Compound & Space group & Case & Theory & Remark & Result & measured \\
\hline
Fe$_{2}$CoPdNi$_{4}$ & Pmmm, #47 & - & DFT (PBEsol) & - & a 3.526 angstrom; unit cell dimension b 3.605 angstrom; c 7.052 angstrom; density 9.483 g/cm^3; average distance from each atom to its closest neighbor 2.469 angstrom; d$_{min}$(Ni–first shell) 2.451 angstrom & - \\
SnPtS$_{4}$ & - & freestanding sheet, uniaxially strained by +1% along a shortest lattice vector & hybrid DFT (HSE06) & - & calculated energy gap 2.20 eV & - \\
InI & Cmcm, #63 & - & DFT (PBEsol) & - & formation energy -0.59 eV atom⁻¹ & formation enthalpy = -27.8 kcal/mol (298 K) \\
CaMgSi & Pnma, #62 & under uniaxial strain of +0.8% in the [001] direction & DFT (PBEsol) & - & calculated energy gap 0.00 eV & unstrained CaMgSi (Pnma): band gap = 0.26 eV (photoemission) \\
lonsdaleite Si & - & - & EDIP (force field) & - & shear sound speed (polycrystalline) 5.260 km s⁻¹; elastic Debye temperature θ$_{D}$ 639.2 K & Si (Fd-3m): transverse speed of sound = 5.4 km/s, Debye temperature = 636 K (calorimetric, near 0 K, from T^3 law) \\
W$_{3}$Mn & R$\bar{3}$m, #166 & - & DFT (r2SCAN) & - & density of states within about 0.2 eV of the Fermi energy 0.675 states/eV per atom; avg. Fermi velocity v$_{F}$ 4.606 10⁵ m/s; spin polarization ratio near the Fermi energy 48.55 %; largest single-site spin moment (m$_{max}$) 2.337 Bohr magnetons & - \\
AlOCl & Pmmn, #59 & - & MACE-MPA-0+D3(BJ) (machine-learned potential) & without LO-TO splitting & ω$_{max}$(Γ) 775 cm^-1 & - \\
LaAlO$_{3}$ & I4/mcm, #140 & under uniaxial strain of +1% in the [001] direction & DFT (PBE) & - & V/N 11.2 Å3/atom & unstrained LaAlO3 (Pm-3m): volume = 11.08 Å³/atom (diffraction) \\
HgGeMgO$_{3}$ & Pmm2, #25 & 12 GPa & DFT (PBEsol) & doubtful & density of states within about 0.4 eV of the Fermi energy 0.063 states/eV per atom & - \\
L12 TaCo3 & Pm-3m & -0.75% biaxial strain in the (110) plane & EAM (force field) & - & V/N 12.2 Å3/atom & unstrained TaCo3 (Pm-3m): volume = 12.36 Å³/atom (diffraction) \\
ZnAl & Pm$\bar{3}$m, #221 & - & DFT (PBEsol) & - & density 4.919 g/cm^3; average distance from each atom to its closest neighbor 2.726 angstrom; a 3.147 angstrom; Al-site bond length averaged over the 8 nearest neighbours 2.726 angstrom & - \\
Sn$_{2}$HfTiO$_{6}$ & I4mm, #107 & - & DFT (PBE) & doubtful: it includes the strain energy of another functional's geometry & formation energy -2.32 eV atom⁻¹ & - \\
Ga3P2N & Cc & -2.4% uniaxial strain along [010] & SevenNet-l3i5 (machine-learned potential) & - & V/N 17.1 Å3/atom & - \\
Sc$_{3}$InGa$_{2}$N$_{6}$ & Cm, #8 & biaxially strained by +1.5% in the (001) plane, cell otherwise fixed & DFT (PBEsol) & doubtful & m$_{h}$* (harmonic average over directions) 0.664 m_e & - \\
PbGe & F$\bar{4}$3m, #216 & - & DFT (PBEsol) & - & V/N 31.6 Å3/atom & - \\
AgCu$_{3}$Ni$_{2}$Sn$_{2}$ & Pm, #6 & - & SevenNet-l3i5 (machine-learned potential) & - & Voigt–Reuss–Hill shear modulus 24.74 GPa; Hill Young's modulus E$_{H}$ 69.38 GPa; ν$_{VRH}$ 0.402; polycrystalline longitudinal sound velocity 4.048 km s⁻¹; shear sound speed (polycrystalline) 1.637 km s⁻¹; elastic Debye temperature θ$_{D}$ 225.3 K & - \\